{"formula": "Cs2CoSeSF", "sg": "Cm, No. 8", "case": "+2% axial strain in the [11-20] direction", "xc": "SCAN0", "computed Eg (direct) [eV]": 2.887}
{"formula": "TaPd", "sg": "P4/nmm, No. 129", "xc": "PBEsol", "bulk modulus B0 [GPa]": 228}
{"formula": "Nb11W", "sg": "Immm, No. 71", "xc": "PET-MAD-S 1.6 (machine-learned potential)", "E_form [eV/atom]": -0.01}
{"formula": "Al5Sb3As2", "sg": "C2", "xc": "HSE06", "cell volume per atom [Å^3/atom]": 26.6}
{"formula": "HfMoS2Te2", "sg": "P-6m2, No. 187", "xc": "PET-MAD-S 1.6 (machine-learned potential)", "remark": "doubtful: it includes the strain energy of another functional's geometry", "E_form [eV/atom]": -0.68}
{"formula": "Hf2TaS5Te", "sg": "P3m1, No. 156", "case": "biaxially strained by +1.6% in the (0001) plane", "xc": "r²SCAN+D3(BJ)", "cell volume per atom [Å^3/atom]": 23.0}
{"formula": "FeCo7", "sg": "Fm-3m, No. 225", "case": "biaxially strained by -1% in the (001) plane", "xc": "PBEsol+DMFT", "largest long-lived d-shell local moment in the paramagnetic state [μ_B]": 1.653, "max. instantaneous d moment [μ_B]": 2.295, "quasiparticle mass enhancement factor m*/mb": 2.250}
{"formula": "Bi4Se3Te3", "sg": "R3m, No. 160", "case": "+1.6% axial strain in the [11-20] direction", "xc": "HSE06+D3", "computed Eg (direct) [eV]": 0.600, "E_strained − E_unstrained [meV atom⁻¹]": 1.524, "axial stress under uniaxial loading (tensile positive) [GPa]": 0.965}
{"formula": "hexagonal tricobalt nitride", "case": "biaxially strained by -0.5% in the (11-20) plane", "xc": "PBEsol", "cell volume per atom [Å^3/atom]": 9.2}
{"formula": "LaSc4Ga5", "sg": "P4/mmm, No. 123", "xc": "PET-OMAD-S (machine-learned potential)", "cell volume per atom [Å^3/atom]": 19.4}
{"formula": "TiTaCoSi2", "sg": "I-4m2, No. 119", "xc": "SevenNet-0 (machine-learned potential)", "cell volume per atom [Å^3/atom]": 15.0}
{"formula": "C22H24S2", "sg": "P-1", "case": "at 1.5 GPa", "xc": "HSE06+D3", "computed Eg (direct) [eV]": 3.402}
{"formula": "Ga4Al4AsPSb6", "sg": "Cm", "case": "at 1.5 GPa", "xc": "r2SCAN", "cell volume per atom [Å^3/atom]": 26.7}
{"formula": "Fr3K2AgSbP", "sg": "R3m, No. 160", "xc": "PBEsol", "CBM effective mass [m0]": 0.15}
{"formula": "BaCdBiF", "sg": "P4/nmm, No. 129", "xc": "PET-MAD-S 1.6 (machine-learned potential)", "E_form [eV/atom]": -1.96}
{"formula": "Cu2ZnO3", "sg": "P-3m1, No. 164", "xc": "PBEsol+D3", "remark": "doubtful: it includes the strain energy of another functional's geometry", "E_form [eV/atom]": -0.71}
{"formula": "Hg2SO4", "sg": "P2/c", "case": "+1.2% biaxial strain in the (001) plane", "xc": "rev-vdW-DF2", "E_strained − E_unstrained [meV atom⁻¹]": 0.719, "mean in-plane stress σ∥ (positive = tensile) [GPa]": 0.757}
{"formula": "velikite (Cu2HgSnS4)", "case": "-4.5% axial strain in the [100] direction", "experiment": "unstrained Cu2HgSnS4 (I-42m): band gap = 0.83 eV (powder, UV/Vis/NIR diffuse reflectance)", "xc": "HSE06", "computed Eg (direct) [eV]": 0.751}
{"formula": "VMnFeGa", "sg": "P42/mmc, No. 131", "experiment": "VMnFeGa (alloy, disordered L2_1-type Heusler, Fe/Mn mixed 50:50, Fm-3m): saturation moment per atom = 0.23 μB (5 K, isothermal magnetization)", "xc": "r2SCAN", "remark": "doubtful: the cell isn't fully relaxed", "total magnetic moment per atom [μB per atom]": 0.93}
{"formula": "C6H4BCl3N2Se", "sg": "C2/m, No. 12", "case": "under an applied pressure of 3 GPa", "xc": "r²SCAN+rVV10", "remark": "doubtful", "hole eff. mass (directional harmonic avg.) [m0]": 1.791}
{"formula": "C15 EuRh2", "case": "biaxially strained by -1.2% in the (001) plane", "xc": "r2SCAN", "DOS near EF (about ±0.2 eV) [states/eV per atom]": 2.194, "spin polarization near EF [%]": 77.42, "largest atomic spin magnetic moment [μ_B]": 6.423, "E_strained − E_unstrained [meV atom⁻¹]": 2.878, "mean in-plane stress σ∥ (positive = tensile) [GPa]": -2.160}
{"formula": "In2Se5", "sg": "Cc", "xc": "r²SCANh", "computed Eg (direct) [eV]": 2.068}
{"formula": "Li2PtAl", "sg": "F-43m, No. 216", "experiment": "volume = 13.47 Å³/atom (diffraction)", "xc": "OFR2", "cell volume per atom [Å^3/atom]": 13.6}
{"formula": "MnPt2Co", "sg": "I4/mmm, No. 139", "xc": "SevenNet-l3i5 (machine-learned potential)", "remark": "not the ground state", "bulk modulus B0 [GPa]": 154}